{"formula": "Ba3Ga2O6", "sg": "P21/c", "xc": "DFT (r2SCAN)", "volume [Å³ per atom]": 19}
{"formula": "Ti3Pd7", "sg": "Pmmm", "xc": "DFT (r2SCAN)", "volume [Å³ per atom]": 15}
{"formula": "La3InTe6", "sg": "Cmc21", "xc": "DFT (r2SCAN)", "volume [Å³ per atom]": 37}
{"formula": "orthorhombic SmAlO3", "xc": "hybrid DFT (HSE06)", "volume [Å³ per atom]": 10, "observed": "volume 10.46 Å³/atom (diffraction)"}
{"formula": "LiGeTe2", "sg": "P-1", "xc": "DFT (r2SCAN)", "volume [Å³ per atom]": 29}
{"formula": "La7Ga16OsO36", "sg": "Cm", "xc": "DFT (r2SCAN)", "volume [Å³ per atom]": 13}
{"formula": "CuMgVO4", "sg": "Cmcm", "xc": "hybrid DFT (HSE06)", "volume [Å³ per atom]": 11}
{"formula": "In4SnSe4", "sg": "Pa-3", "xc": "HSE06+D3", "volume [Å³ per atom]": 28}
{"formula": "In28Ga3AsO48", "sg": "P-1", "xc": "DFT (r2SCAN)", "volume [Å³ per atom]": 13}
{"formula": "Sc3VO6", "sg": "R-3", "xc": "DFT (r2SCAN)", "volume [Å³ per atom]": 11}
{"formula": "La3Co2Al3", "sg": "Cmcm", "xc": "DFT (r2SCAN)", "volume [Å³ per atom]": 22}
{"formula": "Zr3NiGe2", "sg": "Pnma", "xc": "DFT (r2SCAN)", "volume [Å³ per atom]": 18}